Simulation summary

PET-MAD-S 1.6+D3(BJ) (machine-learned potential) predicts that Bi3SbSe6 (Pm) has a shear modulus (Hill average) of 19.54 GPa, a Young's modulus (Hill average) of 49.31 GPa, a highest zone-centre vibration of the computed cell of 191.8 cm⁻¹, an energy of mixing from Bi2Se3 and Sb2Se3 in the R-3m structure of -0.408 meV/atom and a Poisson's ratio (Hill average) of 0.262.
r2SCAN+D3(BJ) gives YHBrI (No. 186) ([0001] axis strained uniaxially by -2%) (remark: without LO-TO splitting) a highest zone-center phonon frequency of 1006 cm⁻¹.
rVV10 gives SnGe₅P₆ (No. 8) a volume of 23.5 Å³ per atom.
evGW0@PBEsol gives 2H-molybdenum(IV) telluride (applied [11̄00]–[0001] shear of +3%) a theoretical band gap of 0.98 eV. Measurements on unstrained MoTe2 (2H hexagonal, P63/mmc) find a band gap of 0.83 eV.
PET-OMat-S (machine-learned potential) predicts that Zn₃Al (No. 44) has a lowest optical phonon at the zone centre (negative if imaginary) of 55.53 cm⁻¹.
rVV10 predicts that CuAgAl₂C₂O₂Cl₈ (No. 1) ([010] axis strained uniaxially by -0.75%) has a lowest optical phonon at the zone centre (negative if imaginary) of 27.39 cm⁻¹.
rev-vdW-DF2 gives LaY₃ (No. 187) (constrained to the LaSc₃ lattice) a theoretical band gap of 0.00 eV.
r2SCAN+D3(BJ)-ATM predicts that β-Al2TiO5 (Cmcm) (-0.75% biaxial strain in the (100) plane) has a theoretical band gap of 3.43 eV.